Ca5S4Se [#12]
functional: HSE06
theoretical lowest direct band-gap energy E_dir: 3.704 eV
direction-averaged hole mass mh (harmonic mean): 0.534 m0

Zr3N4 [#166], -0.8% (0001) biaxial strain
functional: DD-RSH-CAM
theoretical lowest direct band-gap energy E_dir: 2.190 eV
experimental value: unstrained Zr3N4 (cubic Th3P4 type, I-43d): band gap 1.6 eV (direct; spectroscopy combined with theory, soft X-ray spectroscopy)

MgTl2SiTe4 [I-42m]
functional: GLLB-SC
theoretical lowest direct band-gap energy E_dir: 1.589 eV

CaSr4Te5 [#139]
functional: LDA
theoretical lowest direct band-gap energy E_dir: 1.615 eV

GaAs [P42/mnm], +1.2% biaxial strain in the (001) plane
functional: LDA (VWN)
remark: doubtful: the gap is so narrow that the bands may be crossed or inverted
theoretical lowest direct band-gap energy E_dir: 0.137 eV
experimental value: unstrained GaAs (zincblende, F-43m): band gap 1.42 eV (300 K, spectroscopic ellipsometry)

Y2S2Se [#71], [010], [100] shear strain component = +6.75%
functional: DD-r²SCANH
theoretical lowest direct band-gap energy E_dir: 3.470 eV

GaInSc2N4 [#99]
functional: HSE06
theoretical lowest direct band-gap energy E_dir: 1.606 eV

Li2MgCdN2 [R3m]
functional: HSE06
theoretical lowest direct band-gap energy E_dir: 1.363 eV

YScIn2N4 [C2/m], +2.4% biaxial strain in the (001) plane
functional: DD-PBE0
theoretical lowest direct band-gap energy E_dir: 2.664 eV

Sc3LuO6 [#146]
functional: DD-r²SCANH
theoretical lowest direct band-gap energy E_dir: 7.275 eV

TiSi2-type Al2Ru, uniaxial strain ε = +1.5% along [010]
functional: evGW0@r²SCAN
theoretical lowest direct band-gap energy E_dir: 1.534 eV

15R-ZnS, uniaxial strain ε = +2.4% along [11-20]
functional: HSE12s
theoretical lowest direct band-gap energy E_dir: 3.506 eV
experimental value: unstrained ZnS (sphalerite, F-43m): band gap 3.6 eV (at Γ)

orthorhombic Mo2ZrO8, uniaxially strained by +2% along [001], zero transverse strain
functional: HSE06
theoretical lowest direct band-gap energy E_dir: 4.819 eV

Cu2ZnSiSSe3 [Cm], +1.6% biaxial strain in the (001) plane, other dimensions held
functional: PBEsol
theoretical lowest direct band-gap energy E_dir: 0.431 eV

SnPb2S2Te [#156]
functional: HSE06
theoretical lowest direct band-gap energy E_dir: 0.684 eV

HfS3 [P21/m], +3% uniaxial strain along [100], other dimensions held
functional: DD-RSH-CAM
theoretical lowest direct band-gap energy E_dir: 2.262 eV
experimental value: HfS3 (monoclinic ZrSe3-type, P21/m): smallest direct gap 2.3 eV (nanostructure, UV-vis-NIR absorption)

Ga2Al2N3P [Cmm2], +1.5% biaxial strain in the (001) plane
functional: TPSSh
theoretical lowest direct band-gap energy E_dir: 0.791 eV

rock-salt CaO [Fm-3m]
functional: PBEsol
theoretical lowest direct band-gap energy E_dir: 3.919 eV
experimental value: smallest direct gap 6.88 eV (NaCl structure, 2 K, at X)

AlB2N3 [#8], uniaxial strain ε = -2% along [100]
functional: HSE06
theoretical lowest direct band-gap energy E_dir: 4.691 eV

In3GaAlSb5 [Imm2]
functional: HSE06
theoretical lowest direct band-gap energy E_dir: 0.642 eV

Zn4HgSSe4 [#119]
functional: PBEsol
theoretical lowest direct band-gap energy E_dir: 0.630 eV

SnMgO3 [#63]
functional: LDA
theoretical lowest direct band-gap energy E_dir: 2.025 eV

Sn2In4TeS [#82], fixed Ga4Sn2TeS cell
functional: mBJ
theoretical lowest direct band-gap energy E_dir: 0.962 eV

MgHg3S4 [P-43m]
functional: HSE12
theoretical lowest direct band-gap energy E_dir: 1.666 eV
direction-averaged hole mass mh (harmonic mean): 0.340 m0